First-principles data

1. Hg3S2Se (Imm2): DFT (PBEsol) volume per atom 26 Å³ per atom
2. GaAl3N4 (C2/m): DFT (r2SCAN) volume per atom 9 Å³ per atom
3. Pb3SnS2Se2 (Cmmm): DFT (r2SCAN) volume per atom 28 Å³ per atom
4. Ir2Mg3 (P-3m1): vdW-DF-C09 volume per atom 18 Å³ per atom
5. yttrium oxide bromide (P4/nmm): hybrid DFT (HSE06) (remark: doubtful: it relaxed to a cell whose proportions differ from the given one's by over 8%) volume per atom 22 Å³ per atom
6. AlHf4N4 (I4/m): hybrid DFT (HSE06) volume per atom 12 Å³ per atom
7. KIn2Cu3P2 (R-3m): DFT (r2SCAN) volume per atom 20 Å³ per atom
8. Y5InN6 (P2/m): hybrid DFT (HSE06) volume per atom 14 Å³ per atom
9. Y2IrIn (P4/mmm): BEEF-vdW volume per atom 24 Å³ per atom
10. LiSnNO (R3m): DFT (PBEsol) volume per atom 13 Å³ per atom
11. WC-type molybdenum mononitride: OFR2 volume per atom 10 Å³ per atom; vs experiment: MoN (P63mc): volume 10.01 Å³/atom (diffraction)
12. BaAuAl6 (P4/mmm): rSCAN volume per atom 21 Å³ per atom